YMgPd₆ in P4/mmm; PET-MAD-S 1.6 (machine-learned potential) (remark: without LO-TO splitting); top optical phonon: 253 cm-1
BeCu₂Cl₄ in I-42m, at 4 GPa; HSE06; lowest optical phonon at the zone centre (negative if imaginary): 59.60 cm⁻¹
TaRh in Cmcm; GGA-PBEsol; density of states within about 0.2 eV of the Fermi level: 0.732 states/eV per atom; mean Fermi velocity: 3.826 10⁵ m/s; Drude plasma energy (mean over directions): 4.679 eV; resistivity times mean free path, ρλ (mean over directions): 10.53 10⁻¹⁶ Ω m²
SrMg2Ag4 in I4/mmm; GGA-PBEsol; volume: 20.6 Å³/atom
PdPtF6 in R-3, -0.5% uniaxial strain along [0001]; MACE-MPA-0 (machine-learned potential); volume: 14.7 Å³/atom; vs experiment: unstrained PdPtF6 (R-3): volume = 13.11 Å³/atom (diffraction)
MgHgS2 in Cm; GGA-PBEsol; hole mass (harmonic mean over directions): 0.388 m_e; shear modulus (Hill average): 16.71 GPa; Young's modulus (Hill average): 45.74 GPa; Poisson's ratio (Hill average): 0.369; longitudinal speed of sound in a polycrystal: 3.996 km/s
CdAlBiS in R3m; HSE06; computed band gap: 0.22 eV
Ag2CdO4 in I41/a; GW (G0W0@r2SCAN); computed smallest direct gap: 1.840 eV